First-principles data

| Compound | Symmetry | Case | Theory | Result | experimental value |
|---|---|---|---|---|---|
| HfWO4 | Pc | +0.5% biaxial strain in the (001) plane | DFT-PBE | length of lattice vector a 5.086 Å; cell parameter along the b axis 5.095 Å; lattice constant c 5.307 Å; density ρ 10.54 g/cm3; nearest-neighbor distance averaged over all atoms 2.062 Å; shortest W nearest-neighbour distance 1.994 Å | - |
| antiperovskite Sc$_{3}$InC | - | - | DFT-PBEsol | length of lattice vector a 4.506 Å; density ρ 4.750 g/cm3; nearest-neighbor distance averaged over all atoms 2.440 Å | a = 4.54 Å (powder) |
| orthorhombic InAlPAs | No. 25 | - | DFT-PBEsol | length of lattice vector a 4.067 Å; cell parameter along the b axis 4.093 Å; lattice constant c 5.773 Å; density ρ 4.280 g/cm3; nearest-neighbor distance averaged over all atoms 2.451 Å; shortest As nearest-neighbour distance 2.460 Å | - |
| wurtzite gallium antimonide | No. 186 | - | DFT-PBEsol | length of lattice vector a 4.308 Å; lattice constant c 7.095 Å; density ρ 5.577 g/cm3; nearest-neighbor distance averaged over all atoms 2.643 Å; shortest Sb nearest-neighbour distance 2.643 Å; maximum first-shell bond length around antimony 2.654 Å | GaSb (F-43m): density = 5.613 g/cm³ (300 K) |
| cubic SnAg$_{2}$Cd | No. 225 | at a pressure of 12 GPa | DFT-PBE | length of lattice vector a 6.667 Å; density ρ 10.02 g/cm3; nearest-neighbor distance averaged over all atoms 2.887 Å; mean Cd-site bond distance (CN = 8) 2.887 Å | - |
| In3Al2As2Sb3 | Imm2 | - | DFT-PBE | length of lattice vector a 4.435 Å; cell parameter along the b axis 4.457 Å; lattice constant c 31.43 Å; density ρ 4.883 g/cm3; nearest-neighbor distance averaged over all atoms 2.671 Å; shortest In nearest-neighbour distance 2.695 Å | - |
| orthorhombic Ba$_{2}$ScTaO$_{6}$ | No. 25 | - | DFT-PBE | length of lattice vector a 4.130 Å; cell parameter along the b axis 8.393 Å; lattice constant c 4.154 Å; density ρ 6.880 g/cm3; nearest-neighbor distance averaged over all atoms 2.176 Å | - |
| monoclinic HfTi$_{3}$O$_{8}$ | No. 6 | - | DFT-PBEsol | length of lattice vector a 6.034 Å; cell parameter along the b axis 3.790 Å; lattice constant c 9.143 Å; density ρ 3.575 g/cm3; nearest-neighbor distance averaged over all atoms 1.855 Å; lattice parameter β (conventional cell) 90.78 deg | - |
| trigonal TaWS$_{2}$Se$_{2}$ | No. 156 | at a pressure of 6 GPa | PBE+D3(BJ) | length of lattice vector a 3.230 Å; lattice constant c 11.78 Å; density ρ 9.152 g/cm3; nearest-neighbor distance averaged over all atoms 2.458 Å; shortest Se nearest-neighbour distance 2.526 Å; maximum first-shell bond length around selenium 2.556 Å | - |
| monoclinic TaPtS$_{4}$ | No. 10 | - | PBE+D3(BJ) | length of lattice vector a 5.486 Å; cell parameter along the b axis 3.495 Å; lattice constant c 5.973 Å; density ρ 7.311 g/cm3; nearest-neighbor distance averaged over all atoms 2.425 Å; lattice parameter β (conventional cell) 90.49 deg | - |
| monoclinic Be$_{5}$Fe$_{2}$Al$_{4}$ | No. 12 | -1.2% biaxial strain parallel to (001) | DFT-PBE | length of lattice vector a 7.445 Å; cell parameter along the b axis 4.320 Å; lattice constant c 7.853 Å; density ρ 3.595 g/cm3; nearest-neighbor distance averaged over all atoms 2.289 Å; shortest Al nearest-neighbour distance 2.456 Å | - |
| tetragonal Hf$_{3}$ZrO$_{8}$ | No. 111 | -0.5% biaxial strain parallel to (001) | DFT-PBEsol | length of lattice vector a 5.011 Å; lattice constant c 5.154 Å; density ρ 9.685 g/cm3; nearest-neighbor distance averaged over all atoms 2.052 Å; maximum first-shell bond length around oxygen 2.077 Å; out-of-plane strain ε$_{⊥}$ for the (001) orientation 0.221 % | - |
| trigonal Zn$_{2}$SeTe | No. 156 | at a pressure of 8 GPa | DFT-PBEsol | length of lattice vector a 3.977 Å; lattice constant c 6.575 Å; density ρ 6.219 g/cm3; nearest-neighbor distance averaged over all atoms 2.403 Å; shortest Zn nearest-neighbour distance 2.356 Å; maximum first-shell bond length around zinc 2.534 Å | - |
| orthorhombic WTiO$_{4}$ | No. 31 | -2% biaxial strain parallel to (001) | DFT-r2SCAN | length of lattice vector a 2.798 Å; cell parameter along the b axis 9.359 Å; lattice constant c 4.892 Å; density ρ 7.666 g/cm3; nearest-neighbor distance averaged over all atoms 1.934 Å; shortest Ti nearest-neighbour distance 1.885 Å | - |
| SnGeSb4Te8 | R-3m | - | rVV10 | length of lattice vector a 4.399 Å; lattice constant c 83.45 Å; density ρ 6.052 g/cm3; nearest-neighbor distance averaged over all atoms 3.088 Å; shortest Te nearest-neighbour distance 3.055 Å; maximum first-shell bond length around tellurium 3.252 Å | - |
| orthorhombic TaTi$_{3}$Si$_{4}$ | No. 47 | uniaxial strain ∥ [001]: +1% | DFT-PBEsol | length of lattice vector a 3.538 Å; cell parameter along the b axis 4.297 Å; lattice constant c 7.633 Å; density ρ 6.253 g/cm3; nearest-neighbor distance averaged over all atoms 2.594 Å; shortest Si nearest-neighbour distance 2.575 Å | - |
| tetragonal CuSn$_{3}$O$_{4}$ | No. 99 | at a pressure of 6 GPa | r²SCAN+rVV10 | length of lattice vector a 3.755 Å; lattice constant c 8.239 Å; density ρ 6.912 g/cm3; nearest-neighbor distance averaged over all atoms 2.093 Å; shortest O nearest-neighbour distance 1.921 Å; maximum first-shell bond length around oxygen 2.214 Å | - |
| Ca3SiO | Imma | - | DFT-PBE | length of lattice vector a 6.674 Å; cell parameter along the b axis 9.442 Å; lattice constant c 6.706 Å; density ρ 2.583 g/cm3; nearest-neighbor distance averaged over all atoms 2.513 Å; shortest Ca nearest-neighbour distance 2.375 Å | a = 6.668, b = 9.43, c = 6.668 Å (single crystal, 295 K, single-crystal XRD, on the paper's own axes) |
| monoclinic WMoSi$_{4}$ | No. 3 | -1.6% biaxial strain parallel to (001) | DFT-PBEsol | length of lattice vector a 4.509 Å; cell parameter along the b axis 6.485 Å; lattice constant c 8.005 Å; density ρ 8.345 g/cm3; nearest-neighbor distance averaged over all atoms 2.520 Å; shortest Si nearest-neighbour distance 2.511 Å | - |
| tetragonal BaSrTi$_{2}$O$_{6}$ (BST50) | No. 123 | at a pressure of 3 GPa | DFT-PBE | length of lattice vector a 5.610 Å; lattice constant c 3.960 Å; density ρ 5.551 g/cm3; nearest-neighbor distance averaged over all atoms 2.144 Å | - |
| hexagonal MnB$_{2}$ (manganese diboride) | No. 191 | +0.75% biaxial strain parallel to (0001) | DFT-PBEsol | length of lattice vector a 3.012 Å; lattice constant c 2.876 Å; density ρ 5.627 g/cm3; nearest-neighbor distance averaged over all atoms 1.911 Å; shortest Mn nearest-neighbour distance 2.256 Å; maximum first-shell bond length around manganese 2.256 Å | unstrained MnB2 (P6/mmm): a = 3.006, c = 3.037 Å (powder X-ray diffraction), density = 5.3 g/cm³ |
| monoclinic Ag$_{2}$PdP$_{2}$O$_{7}$ | No. 15 | -1% biaxial strain parallel to (010) | DFT-PBE | length of lattice vector a 16.33 Å; cell parameter along the b axis 5.779 Å; lattice constant c 8.537 Å; density ρ 4.768 g/cm3; nearest-neighbor distance averaged over all atoms 1.713 Å; shortest O nearest-neighbour distance 1.511 Å | Ag2PdP2O7 (C2/c): a = 15.739, b = 5.718, c = 8.187 Å (single crystal, 293 K, single-crystal X-ray diffraction, on the paper's own axes) |
| Ga2AlB2N5 | Imm2 | -1.2% biaxial strain in the (001) plane | rVV10 | length of lattice vector a 2.895 Å; cell parameter along the b axis 14.44 Å; lattice constant c 4.290 Å; density ρ 4.778 g/cm3; nearest-neighbor distance averaged over all atoms 1.699 Å; shortest Ga nearest-neighbour distance 1.922 Å | - |
| Mo2 S1 Se1 Te2 | P3m1 | +2% biaxial strain in the (0001) plane | r²SCAN+rVV10 | length of lattice vector a 3.452 Å; density ρ 6.724 g/cm3; nearest-neighbor distance averaged over all atoms 2.606 Å; shortest Se nearest-neighbour distance 2.575 Å; maximum first-shell bond length around selenium 2.575 Å | - |